formula & space group & case & functional & volume per atom [Å3/atom] & observed \\
\hline
NiPtCu$_{8}$ & P2/m & - & PBEsol & 11.7 & - \\
KTaF6 & R-3 & - & PBEsol & 23.6 & - \\
W$_{2}$AlC & P6$_{3}$/mmc & - & HSE06 & 13.1 & - \\
D019 Ti$_{3}$Ga & P6$_{3}$/mmc & - & HSE06 & 16.1 & volume 16.54 Å³/atom (diffraction) \\
KNa$_{2}$Au$_{3}$SbP & R3m & biaxial ε$_{∥}$ = +0.8%, (0001) plane & r2SCAN & 25.2 & - \\
Sb4Se4BrCl3 & Cm & - & r2SCAN+D3(BJ) & 28.6 & - \\
WPd$_{2}$Ag & P4/mmm & biaxial ε$_{∥}$ = +0.75%, (001) plane & HSE06 & 15.6 & - \\
HfCoNiSi$_{3}$ & R3m & - & r2SCAN & 14.4 & - \\
Y$_{2}$SnGe & Pm & - & HSE06 & 25.0 & - \\
NaAu$_{3}$HfTe$_{4}$ & P$\bar{4}$3m & - & SevenNet-l3i5 (machine-learned potential) & 32.6 & - \\
VCrIr$_{3}$Mn$_{3}$ & P$\bar{6}$m2 & +1% strain applied along the [11$\bar{2}$0] axis & SevenNet-l3i5 (machine-learned potential) & 13.0 & - \\
rock-salt TaC & - & biaxial ε$_{∥}$ = -0.8%, (110) plane & HSE06 & 10.9 & unstrained TaC (Fm-3m): volume 11.04 Å³/atom (diffraction) \\
LiAuP2 & C2/m & - & PBEsol & 18.4 & - \\
spinel Hf$_{3}$N$_{4}$ & - & - & optB88-vdW & 13.3 & Hf3N4 (I-43d): volume 10.75 Å³/atom (diffraction) \\
MnPd$_{2}$Pb & Fm$\bar{3}$m & biaxial ε$_{∥}$ = +2.4%, (001) plane & PBEsol & 16.7 & - \\
Nb$_{2}$GaAl$_{3}$ & R$\bar{3}$m & - & LDA & 15.1 & - \\